Sr3SiO (Pnma) by DFT (r2SCAN) => dE_g/dT due to thermal expansion at 300 K 0.08 meV/K, zero-point lattice expansion (ZPLE) contribution to the band gap ZPR 12 meV, band gap shift at 300 K due to zero-point and thermal lattice expansion 33 meV
luzonite Ga<sub>0.75</sub>Al<sub>0.25</sub>As by DFT (r2SCAN) => dE_g/dT due to thermal expansion at 300 K -0.12 meV/K, zero-point lattice expansion (ZPLE) contribution to the band gap ZPR -31 meV, band gap shift at 300 K due to zero-point and thermal lattice expansion -48 meV
sellaite (MgF<sub>2</sub>) by DFT (r2SCAN) => temperature coefficient of the band gap at 300 K -1.26 meV/K, zero-point renormalisation (ZPR) of E<sub>g</sub> -892 meV, vibrational correction to the energy gap at 300 K including zero-point motion -1071 meV, temperature-induced bandgap shift from 0 K to 300 K -179 meV, mean optical dielectric constant 2.00; vs measured: electronic permittivity 1.91 (rutile)
Sr2MgWO6 (I4/m) by DFT (r2SCAN) => temperature coefficient of the band gap at 300 K -0.66 meV/K, zero-point renormalisation (ZPR) of E<sub>g</sub> -553 meV, vibrational correction to the energy gap at 300 K including zero-point motion -660 meV, temperature-induced bandgap shift from 0 K to 300 K -107 meV, mean optical dielectric constant 4.10
LiNbO2 (R3m) by DFT (r2SCAN) => temperature coefficient of the band gap at 300 K -0.52 meV/K, zero-point renormalisation (ZPR) of E<sub>g</sub> -290 meV, vibrational correction to the energy gap at 300 K including zero-point motion -378 meV, temperature-induced bandgap shift from 0 K to 300 K -88 meV, mean optical dielectric constant 8.20
Ag3AuSe2 (I4132) by DFT (r2SCAN) => dE_g/dT due to thermal expansion at 300 K -0.08 meV/K, zero-point lattice expansion (ZPLE) contribution to the band gap ZPR -6 meV, band gap shift at 300 K due to zero-point and thermal lattice expansion -28 meV
delafossite AgAlO<sub>2</sub> (#166) by DFT (r2SCAN) => dE_g/dT due to thermal expansion at 300 K -0.05 meV/K, zero-point lattice expansion (ZPLE) contribution to the band gap ZPR -28 meV, band gap shift at 300 K due to zero-point and thermal lattice expansion -35 meV
Na3In(PO4)2 (C2/m) by DFT (r2SCAN) => dE_g/dT due to thermal expansion at 300 K -0.21 meV/K, zero-point lattice expansion (ZPLE) contribution to the band gap ZPR -53 meV, band gap shift at 300 K due to zero-point and thermal lattice expansion -93 meV
orthorhombic Mg<sub>2</sub>GaO<sub>2</sub>(BO<sub>3</sub>) (#55) by DFT (r2SCAN) => temperature coefficient of the band gap at 300 K -0.95 meV/K, zero-point renormalisation (ZPR) of E<sub>g</sub> -739 meV, vibrational correction to the energy gap at 300 K including zero-point motion -878 meV, temperature-induced bandgap shift from 0 K to 300 K -139 meV, mean optical dielectric constant 3.10
hexagonal CdTe (#181) by DFT (r2SCAN) => temperature coefficient of the band gap at 300 K -0.21 meV/K, zero-point renormalisation (ZPR) of E<sub>g</sub> -41 meV, vibrational correction to the energy gap at 300 K including zero-point motion -83 meV, temperature-induced bandgap shift from 0 K to 300 K -42 meV, mean optical dielectric constant 9.90; vs measured: CdTe (F-43m): electronic permittivity 7.21
zinc-blende ZnSe (F-43m) by DFT (r2SCAN) => dE_g/dT due to thermal expansion at 300 K -0.09 meV/K, zero-point lattice expansion (ZPLE) contribution to the band gap ZPR -18 meV, band gap shift at 300 K due to zero-point and thermal lattice expansion -33 meV
monoclinic GaAl<sub>2</sub>As<sub>3</sub> (#9) by DFT (r2SCAN) => temperature coefficient of the band gap at 300 K -0.36 meV/K, zero-point renormalisation (ZPR) of E<sub>g</sub> -61 meV, vibrational correction to the energy gap at 300 K including zero-point motion -134 meV, temperature-induced bandgap shift from 0 K to 300 K -73 meV, mean optical dielectric constant 9.20